DFT results

With r²SCAN+rVV10, we obtain for monoclinic Ag2Sb2MnS6 (#12) an average volume per atom of 20.7 Å^3/atom.

Calculations on monoclinic Ag4Pb intermetallic (#12) with optB86b-vdW (remark: doubtful: it includes the strain energy of another functional's geometry) yield a formation energy per atom of 0.06 eV/atom.

With r²SCAN, we obtain for orthorhombic MnFePt2Ni4 intermetallic (#25) ((001) biaxial strain, ε = +0.8%) a magnetization M of 1.32 Bohr magnetons per atom.

Calculations on Ca3Ag2Ga (P4/mmm) with LDA yield a formation energy per atom of -0.38 eV/atom.

Calculations on trigonal Ga2InPAs2 (#156) ((0001) biaxial strain, ε = +1.5%) with HSE06 yield a theoretical bandgap energy of 0.90 eV.

Calculations on orthorhombic Pd3Au2Al intermetallic (#65) ((001) biaxial strain, ε = -3%) with PET-OMat-S (machine-learned potential) yield an average volume per atom of 15.7 Å^3/atom.

With SevenNet-0 (machine-learned potential), we obtain for TiMnCo4Si2 (P4/nmm) an average volume per atom of 11.4 Å^3/atom.

Calculations on CuAl2-type FeGe2 with HISS yield a DOS within ~0.2 eV of E_F of 0.198 states/eV per atom, a spin polarization ratio near the Fermi energy of 35.85 % and a maximum local spin moment of 2.536 μ_B. In experiments on FeGe2 (I4/mcm), the ordered moment is 1 μB (for Fe, 4.2 K, approximate).

Calculations on trigonal V2MoO6 (vanadium molybdenum oxide) (#162) (fixed Ta2MoO6 cell) with revTPSS yield a magnetization M of 0.44 Bohr magnetons per atom.

With rev-vdW-DF2, we obtain for hexagonal MoTiTe4 (molybdenum titanium telluride) (#187) an average volume per atom of 26.1 Å^3/atom.

With r²SCAN, we obtain for rock-salt YN (#225) a theoretical bandgap energy of 0.58 eV. In experiments on YN (Fm-3m), the band gap is 1.5 eV.

With r²SCAN, we obtain for Ta2MnCuPt12 (I4/mmm) (-0.5% biaxial strain in the (001) plane) a theoretical bandgap energy of 0.00 eV.

Calculations on orthorhombic Ba2SrZr3O9 (barium strontium zirconium oxide) (#35) with PBEsol yield an average volume per atom of 14.5 Å^3/atom.

With HSE06, we obtain for rhombohedral HNiOF (#160) (magnetic configuration: parallel) a magnetization M of 0.50 Bohr magnetons per atom.

Calculations on tetragonal YTaGe (yttrium tantalum germanide) (#129) with r²SCAN yield an average volume per atom of 21.1 Å^3/atom.

With MACE-MPA-0 (machine-learned potential), we obtain for tetragonal CoNi2AuIn2 intermetallic (#115) (remark: not the ground state) a formation energy per atom of 0.06 eV/atom.

With r²SCAN, we obtain for tetragonal ZnIn8 intermetallic (#139) (at a pressure of 2 GPa) a DOS within ~0.2 eV of E_F of 0.397 states/eV per atom.

With LDA (VWN), we obtain for tetragonal CoPt3Al2 intermetallic (#99) a DOS within ~0.2 eV of E_F of 0.669 states/eV per atom.

Calculations on monoclinic Cd3SnSSe3 (#8) with PBEsol yield a Cd-site bond length averaged over the 6 nearest neighbours of 2.806 angstrom.

With HSE06, we obtain for rhombohedral CrV2MoO6 (chromium vanadium molybdenum oxide) (#146) ((0001) biaxial strain, ε = -0.8%) (remark: doubtful) a magnetization M of 0.00 Bohr magnetons per atom.

Calculations on rhombohedral Pb3Cd2S3Te2 (#160) (uniaxial strain ε = +1.5% along [1-100]) with PBEsol yield a m_e* of 0.22 m0.

With PBEsol, we obtain for hexagonal MgS (magnesium sulfide) (#186) (initial space group P63mc) an average volume per atom of 22.5 Å^3/atom. When MgS (Fm-3m) is measured, the volume is 17.61 Å³/atom (diffraction).

With HSE06+D3, we obtain for ZnGa2S4 (P-3m1) (at 4 GPa) a lattice constant a of 3.630 angstrom, a unit-cell edge length c of 23.08 angstrom, a ρ of 4.200 g/cm3, a mean distance to the closest neighbouring atom of 2.259 angstrom, a distance from gallium to the closest atom in its first coordination shell of 2.170 angstrom and a longest Ga bond length in the first coordination shell of 2.578 angstrom. Experiment gives ZnGa2S4 (thiogallate, I-4) at ambient pressure a density of 3.8 g/cm³.

With r²SCAN, we obtain for hexagonal MnPdP (manganese palladium phosphide) (#189) (magnetic configuration: parallel) a DOS within ~0.2 eV of E_F of 0.296 states/eV per atom, a spin polarization ratio near the Fermi energy of 43.61 % and a maximum local spin moment of 3.970 μ_B.